Calculated properties

With MACE-MPA-0 (machine-learned potential), we obtain for Fe2Co [P-3m1, no. 164] ((0001) biaxial strain, ε = +1.2%) an atomic volume of 11.9 Å³ per atom.
Calculations on β-lead monoxide (pressurized to 1 GPa) with HSE06+BSE yield a n_BSE(589 nm) of 2.916. Experiment gives PbO (Pbcm) at ambient pressure a refractive index of 2.61 (mineral optics).
With EAM (force field), we obtain for Fe6PtNi [I4/mmm, no. 139] an atomic volume of 11.7 Å³ per atom.
With vdW-DF2, we obtain for TiNiCuAl [P-3m1] an average DOS within approximately ±0.2 eV of the Fermi level of 0.553 states/eV per atom.
Calculations on In5SbS9 [P31m, no. 157] with r2SCAN+D3(BJ) yield an atomic volume of 23.0 Å³ per atom.
Calculations on Ag2In4BiSbSe4 [C222] with PBE0 yield a calculated bandgap energy of 0.50 eV.
With MACE-MPA-0 (machine-learned potential), we obtain for Ir4Ni3Ga [I4/mmm, no. 139] (remark: without LO-TO splitting) a highest optical phonon frequency at Γ of 237 cm⁻¹.
Calculations on Cu2C3S3 [P-1, no. 2] with r2SCAN meta-GGA yield a longest S–neighbour distance in the first coordination sphere of 1.757 Å.
With GFN1-xTB (tight binding), we obtain for ordered Ge1.5Si0.5C [Cm, no. 8] (pressurized to 5 GPa) an atomic volume of 15.3 Å³ per atom.
Calculations on Ga2Al2NP3 [Cm, no. 8] with PET-OMat-S (machine-learned potential) yield a G_VRH of 54.07 GPa, a VRH-averaged elastic modulus E of 135.4 GPa, a Hill-averaged Poisson ratio of 0.252, a Vickers hardness (empirical model) of 8.164 GPa, an aggregate compressional wave velocity VP of 6.840 km s⁻¹ and a polycrystalline transverse sound velocity of 3.938 km s⁻¹.
With r2SCAN meta-GGA, we obtain for RhNi7 [Fm-3m, no. 225] a cell parameter a of 7.072 Å, a density of 9.650 g cm⁻³ and a mean nearest-neighbour distance of 2.500 Å.
With DFT (PBEsol), we obtain for CaSnCl6 [R-3] a bulk elastic modulus of 21 GPa.
Calculations on TiTaMo4 [F-43m, no. 216] with SevenNet-0 (machine-learned potential) yield a G_VRH of 25.88 GPa, a VRH-averaged elastic modulus E of 74.26 GPa, an elastic stiffness coefficient c11 of 215.1 GPa, an elastic stiffness coefficient c12 of 176.7 GPa, an elastic stiffness coefficient c44 of 31.65 GPa and a Hill-averaged Poisson ratio of 0.435.
With AK13, we obtain for Fr2KScCl6 [Fm-3m] (remark: doubtful) a hole conductivity effective mass (directional harmonic mean) of 6.101 m_0.
Calculations on C9H5F3MoO3 [P1, no. 1] (pressurized to 4 GPa) with DFT-LDA (remark: doubtful) yield a hole conductivity effective mass (directional harmonic mean) of 5.742 m_0.
With vdW-DF2, we obtain for MnGe2O5 [P-1, no. 2] (in the HgGe2O5 lattice) a net spin moment of 0.62 μB/atom.
Calculations on iridium monosilicide (IrSi) [P21/c, no. 14] ((001) biaxial strain, ε = -1.2%) with r2SCAN+SOC yield an average DOS within approximately ±0.2 eV of the Fermi level of 0.102 states/eV per atom.
Calculations on BePbN2 [I-42d, no. 122] with DFT (PBEsol) yield a calculated bandgap energy of 0.22 eV.
Calculations on Mo3Mg [Pm-3n] with PET-OMat-S (machine-learned potential) yield an enthalpy of formation of 0.33 eV atom⁻¹.
With PBEsol0, we obtain for Cd2Hg2S3Se [Pm, no. 6] ((010) biaxial strain, ε = -1.5%) a calculated bandgap energy of 1.52 eV.
Calculations on Cr2OSBr2 [Pmmn] (at 1 GPa) with r2SCAN+rVV10 yield an atomic volume of 19.6 Å³ per atom.
Calculations on Zr3NbAl2C2 [P-6m2, no. 187] with DFT (PBEsol) yield a calculated bandgap energy of 0.00 eV.
With HSE06 hybrid DFT, we obtain for KB3S5 [P1] a calculated direct gap Eg,dir of 3.639 eV.
With BEEF-vdW, we obtain for Zr3Sn [I-4] an enthalpy of formation of -0.30 eV atom⁻¹.